Computed values

Crystal, Symmetry, System, observed, Method, Remark, Result
ScN, Fm-3m, on the lattice of InN, "ScN (Fm-3m): bulk modulus 221 GPa (powder, synchrotron XRD in a diamond anvil cell to 53.9 GPa)", PET-OMat-S (machine-learned potential), -, incompressibility 112 GPa
willemite-II Si3N4, I-43d, +1.5% uniaxial strain along [001], -, DFT-PBE, -, "energy relative to the unstrained structure 1.610 meV/atom; uniaxial stress (+ tensile, − compressive) 3.628 GPa"
Li2Zn, P6/mmm, -, -, PET-OMat-S (machine-learned potential), without LO-TO splitting, maximum zone-center phonon frequency (no LO-TO splitting) 390 1/cm
monoclinic TiSn₃S₄Se₄, No. 12, [001] axis strained uniaxially by +1.2%, -, DFT-PBEsol, -, cell volume per atom 24 Å³ per atom
orthorhombic Ni₂InSb, No. 31, [001] axis strained uniaxially by -4.5%, -, DFT (r2SCAN), -, density of states N(E) averaged over approximately E_F ± 0.2 eV 0.453 states/eV per atom
monoclinic CSn₂N₄, No. 6, -, -, PET-OMat-S (machine-learned potential), -, cell volume per atom 13 Å³ per atom
orthorhombic ordered Zr₀.₂₅Hf₀.₇₅Si, No. 25, -, -, DFT-PBE, doubtful: it includes the strain energy of another functional's geometry, enthalpy of formation -0.5 eV per atom
rhombohedral CoPt₂NiSi₂, No. 160, at 10 GPa, -, rev-vdW-DF2, -, cell volume per atom 13 Å³ per atom
hexagonal ordered Ta₀.₂Nb₀.₈N, No. 187, ε_biax = +0.5% in the (0001) plane, -, PET-OMat-S (machine-learned potential), -, energy relative to the unstrained structure 1.205 meV/atom; ⟨σ_∥⟩ (tension positive) 3.476 GPa
orthorhombic TiFeCoNi, No. 25, at the lattice parameters of MnFeCoNi, -, vdW-DF-cx, -, magnetization M 0.3 μB/atom
MgCdZn2O4, P1, P1 order with 60% unlike pairs, -, SevenNet-l3i5 (machine-learned potential), -, enthalpy of formation -1.6 eV per atom
Fe4Co3Mn, Im-3m, -, -, PET-OMat-S (machine-learned potential), -, lowest Γ-point phonon frequency excluding acoustic modes (imaginary reported as negative) 167.9 1/cm
MgNb2O6, P42/mnm, -1.5% biaxial strain in the (001) plane, "unstrained MgNb2O6 (Pbcn): optical gap 4.2 eV (single crystal, 15 K, optical absorption edge)", DFT-PBE, -, theoretical lowest direct band-gap energy E_dir 2.433 eV
delta-AuSn, P63/mmc, +3% shear strain between [0001] and [11-20], -, PET-OMat-S (machine-learned potential), -, energy relative to the unstrained structure 1.406 meV/atom; shear stress 0.627 GPa
wurtzite mercury sulfide, No. 186, at the lattice parameters of CdS, -, DFT-PBE, -, average nearest-neighbour interatomic distance 2.559 angstrom; avg. NN distance at the Hg site (4 neighbors) 2.562 angstrom
orthorhombic gold(III) oxide (Au₂O₃), No. 43, [001] axis strained uniaxially by +0.8%, -, DFT-PBEsol, -, "hole conductivity effective mass (directional harmonic mean) 2.069 m₀; energy relative to the unstrained structure 0.035 meV/atom; uniaxial stress (+ tensile, − compressive) 0.352 GPa"
tetragonal Sr₃HfZrO₇, No. 107, -, -, DFT-PBEsol, -, electron effective mass m* 0.52 m₀
rhombohedral Hg₄SnSe₄Te, No. 160, -, -, DFT (LDA), doubtful: it includes the strain energy of another functional's geometry, enthalpy of formation -0.1 eV per atom
rhombohedral GaScO₃, No. 161, -, -, hybrid DFT (HSE06), -, theoretical lowest direct band-gap energy E_dir 5.260 eV
silicon (Si), -, -, band gap 1.11 eV (indirect), HSE03, -, theoretical band-gap energy 1.0 eV
monoclinic TaWMo₆, No. 6, "under biaxial strain of +1% in the (001) plane, other dimensions fixed", -, DFT-PBEsol, -, density of states N(E) averaged over approximately E_F ± 0.2 eV 0.553 states/eV per atom; energy relative to the unstrained structure 5.551 meV/atom; ⟨σ_∥⟩ (tension positive) 6.007 GPa
hexagonal VMo₂N₃, No. 187, at the lattice parameters of TiMo₂N₃, -, DFT-PBEsol, -, average nearest-neighbour interatomic distance 2.135 angstrom; avg. NN distance at the V site (6 neighbors) 2.091 angstrom
L10 PtZn, No. 123, ε_biax = +2% in the (001) plane, -, DFT-PBE, without LO-TO splitting, maximum zone-center phonon frequency (no LO-TO splitting) 185 1/cm
Rh2O3(II)-type indium oxide, -, -, "a = 7.929, b = 5.482, c = 5.59 Å (powder, on the paper's own axes); In2O3 (bcc, Ia-3): density 7.18 g/cm³", DFT-PBE, -, length of lattice vector a 8.086 angstrom; b 5.593 angstrom; length of lattice vector c 5.685 angstrom; theoretical density 7.172 g cm⁻³; average nearest-neighbour interatomic distance 2.171 angstrom
monoclinic ordered Hf₀.₅Ti₀.₅O₂, No. 12, ε_biax = +1.6% in the (001) plane, -, DFT-PBEsol, -, electron effective mass m* 0.83 m₀
Ba3VF10, Cmcm, -, -, PBE+U, -, enthalpy of formation -3.8 eV per atom
α-calcium fluoride, -, [001] axis strained uniaxially by +2%, unstrained CaF2 (Fm-3m): smallest direct gap 12.1 eV (far-UV reflectance), HSE06@PBE, -, theoretical lowest direct band-gap energy E_dir 9.654 eV
tetragonal ZrGeTe, No. 129, -, -, DFT (r2SCAN), -, incompressibility 41 GPa
ordered Sn₀.₅Ge₀.₅S₂, -, 2D sheet, -, DFT (LDA), -, VBM depth below vacuum 6.7 eV
hexagonal Pd₂BiSb, No. 187, -, -, DFT-PBE, -, cell volume per atom 22 Å³ per atom
hexagonal ordered In₀.₅Sc₀.₅Y₂N₃, No. 187, -, -, DFT-PBEsol, -, hole conductivity effective mass (directional harmonic mean) 0.249 m₀
monoclinic ordered Ga₀.₇₅Al₀.₂₅N, No. 8, ε_biax = +2% in the (001) plane, -, PET-OMat-S+D3(BJ) (machine-learned potential), -, energy relative to the unstrained structure 9.113 meV/atom; ⟨σ_∥⟩ (tension positive) 6.327 GPa